According to DFT-PBEsol, tetragonal Ba2Zn3As2O2 in #139 (biaxially strained by +1.5% in the (100) plane) has an energy difference ΔE with respect to the unstrained lattice of 2.588 meV/atom and a mean in-plane stress σ∥ (positive = tensile) of 1.705 GPa.
At the DFT-PBEsol level, orthorhombic HfZrGe2O8 in #38 (remark: doubtful) shows a hole effective mass mh* harmonically averaged over directions of 1.547 m₀.
According to DFT (LDA), monoclinic MgZnSe2 in #8 ([001] axis strained uniaxially by -1.2%) has a calculated E_gap of 1.6 eV.
According to DFT-PBE, orthorhombic Pb2SnS2Te in #71 (biaxially strained by -1.5% in the (001) plane) has a volume of 28 Å3/atom.
According to PBE+D3(BJ), monoclinic tellurium in #12 has a volume of 31 Å3/atom. When Te (P3121) is measured, the volume is 33.94 Å³/atom (diffraction).
According to WC, MgZn2O3 in P63mc (at 12 GPa) has a calculated lowest direct bandgap of 1.472 eV. In the lab, MgZn2O3 (alloy, P63mc) shows a band gap of 3.99 eV (film, optical transmission).
At the DFT (LDA) level, H4NF in P63mc shows an electron effective mass of 0.58 m₀.
According to rigid-ion Morse (force field), orthorhombic BaSrTiSnO6 in #47 (at a pressure of 2.5 GPa) has a wavenumber of the lowest-lying optical phonon at the Brillouin zone centre (negative if imaginary) of 106.4 cm-1.
At the PBE+U level, tetragonal Y4Ni3O10 in #139 shows a unit-cell edge length a of 3.774 Å and a c of 26.93 Å.
According to Stillinger-Weber (force field), Cd2SSe in P-4m2 (remark: without LO-TO splitting) has a highest phonon wavenumber at q = 0 (without LO–TO splitting) of 368 cm-1.
At the DFT-PBEsol level, CSi3 in P3m1 shows a polycrystalline shear wave velocity of 4.537 km s⁻¹ and a Debye temperature from elastic constants of 616.9 K.
According to DFT-PBE, Ag3PS4 in I-42m has a theoretical density of 4.513 g/cm³, a mean distance to the closest neighbouring atom of 2.270 Å, a unit-cell edge length a of 5.696 Å, a c of 10.95 Å and an average of the 4 shortest interatomic distances from the Ag site of 2.572 Å.
At the DFT-PBEsol level, La3AlO6 in Pm (remark: doubtful: it relaxed to a cell whose proportions differ from the given one's by over 8%) shows a calculated lowest direct bandgap of 3.046 eV.
According to DFT-PBE, monoclinic W2GeSi3 in #8 (biaxially strained by -2.4% in the (001) plane) has a longest Ge bond length in the first coordination shell of 2.685 Å and a strain component in the direction normal to (001) of 1.274 %.
At the DFT-PBE level, orthorhombic CoPtPdZn in #25 (+2% biaxial strain in (100), no Poisson relaxation) shows a mean distance to the closest neighbouring atom of 2.682 Å, a minimum first-shell distance around Pd of 2.712 Å and a longest Pd bond length in the first coordination shell of 2.913 Å.
According to PBE+U, cubic SrCo3Rh4O12 in #204 has a maximum local spin moment of 1.920 Bohr magnetons.
According to DFT-PBE, ScInO3 in R3c has an electron effective mass of 0.40 m₀.
According to SevenNet-l3i5 (machine-learned potential), alpha-gallium(III) arsenate (biaxially strained by +2% in the (0001) plane) has a volume of 15 Å3/atom. Experiment gives unstrained GaAsO4 (P3121) a volume of 13.63 Å³/atom (293 K, diffraction).
At the DFT-PBEsol level, L12 AgAu3 in #221 shows a wavenumber of the lowest-lying optical phonon at the Brillouin zone centre (negative if imaginary) of 89.60 cm-1.
According to HSEsol, trigonal Al2NP in #156 (at a pressure of 10 GPa) has a calculated E_gap of 0.2 eV.
According to PBE+D3(BJ), trigonal Sn3SiSe8 in #164 has a calculated E_gap of 0.2 eV.
According to SevenNet-0 (machine-learned potential), cubic ScRuCd2 in #225 has a C11 of 72.02 GPa, a C12 of 88.71 GPa and a C44 of 29.87 GPa.
At the DFT-PBE level, sinoite (disilicon dinitride oxide) (biaxially strained by -3% in the (010) plane) shows an electron effective mass of 0.46 m₀.
According to PBE+D3(BJ), orthorhombic Sn2GeSiN4 in #26 has a calculated E_gap of 0.6 eV.